Computed values

C₇NbSi₆ (#160), cell parameters taken from GeSi₆C₇ | GFN1-xTB (tight binding) | computed band-gap energy: 0.00 eV
YSc3In2N6 (Cm) | MACE-MPA-0 (machine-learned potential) | mean atomic volume: 12.5 A^3/atom
ordered W₀.₂₅Mo₀.₇₅S₂ (#25) | GFN1-xTB (tight binding) (remark: doubtful: it relaxed to a cell whose proportions differ from the given one's by over 8%) | computed Eg (direct): 1.248 eV
Bi₂SeTe₂, 2D form, +1.6% equibiaxial in-plane strain | PBEsol+D3(BJ) | CBM effective mass: 0.09 m_0
Mo₃S₈V (#25), biaxial ε∥ = +0.5%, (010) plane | DFT-LDA | mean density of states in a window of roughly ±0.4 eV centred on EF: 0.239 states/eV per atom
Fe4Co3Pt (Cmmm), +2% uniaxial strain along [010] | DFT (PBE) | net magnetic moment μ: 2.13 μB per atom
NbSi₈W₃ (#12) | PET-OMat-S (machine-learned potential) | lowest optical-branch frequency at the BZ center (negative for an imaginary mode): 140.8 1/cm
ordered NaTa₀.₅Nb₀.₅O₃ (#25), external pressure of 6 GPa | DFT (PBEsol) | mean atomic volume: 12.0 A^3/atom
L12 FePd₃ | EAM (force field) (remark: without LO-TO splitting) | highest optical phonon frequency at Γ: 227 1/cm
WS2 (P63/mmc), +1% biaxial strain in the (0001) plane | PBE+D3(BJ) | mean atomic volume: 17.7 A^3/atom; vs expt.: unstrained WS2 (P63/mmc): volume = 17.68 Å³/atom (diffraction)
NbV4Si3 (I4/mcm), +2.4% biaxial strain in the (001) plane | PET-OMAD-S (machine-learned potential) | mean atomic volume: 13.9 A^3/atom
GeNbSi₅W₂ (#107) | PET-MAD-S 1.6 (machine-learned potential) | formation energy per atom: -0.30 eV/atom
Fe₂Ni₉Pt (#65), under uniaxial strain of +0.8% in the [100] direction | EAM (force field) | strain energy per atom: 0.432 meV per atom | tension-positive uniaxial stress: 1.528 GPa
NiPtSi₂ (#26), under uniaxial strain of -2% in the [010] direction | DFT (PBE) | mean atomic volume: 13.7 A^3/atom
AgLi₂P (#194), external pressure of 4.5 GPa | r2SCAN meta-GGA | mean density of states in a window of roughly ±0.2 eV centred on EF: 0.065 states/eV per atom
O₅SbTa (#6) | DFT (PBE) | CBM effective mass: 0.50 m_0
S₃W (#113) | DFT-LDA (remark: doubtful: it includes the strain energy of another functional's geometry) | energy difference ΔE with respect to the P6/mmm phase: -3.21 meV per atom
ordered Na₀.₅Li₀.₅Te₀.₂₅Se₀.₇₅ (#156) | DFT (PBEsol) (remark: doubtful: it includes the strain energy of another functional's geometry) | formation energy per atom: -0.77 eV/atom
hexagonal Mg₂Ni, biaxial ε∥ = +1.5%, (101̄0) plane | EAM (force field) | mean atomic volume: 19.5 A^3/atom; vs expt.: unstrained Mg2Ni (P6222): volume = 17.25 Å³/atom (diffraction)
NbO₄W (#65), under uniaxial strain of +1.6% in the [010] direction | DFT (PBE) | mean density of states in a window of roughly ±0.2 eV centred on EF: 0.475 states/eV per atom
HfZr2Ti2N5 (R3m), +1.5% biaxial strain in the (0001) plane | DFT (PBEsol) | mean atomic volume: 10.9 A^3/atom
Ag₄Ni (#12) | DFT-LDA | mean density of states in a window of roughly ±0.4 eV centred on EF: 0.510 states/eV per atom
GeSnS4, sheet | r2SCAN meta-GGA | CBM depth below vacuum: 5.48 eV
CuPt-ordered InP₀.₅As₀.₅, under uniaxial strain of +0.5% in the [0001] direction | SCAN | computed Eg (direct): 0.354 eV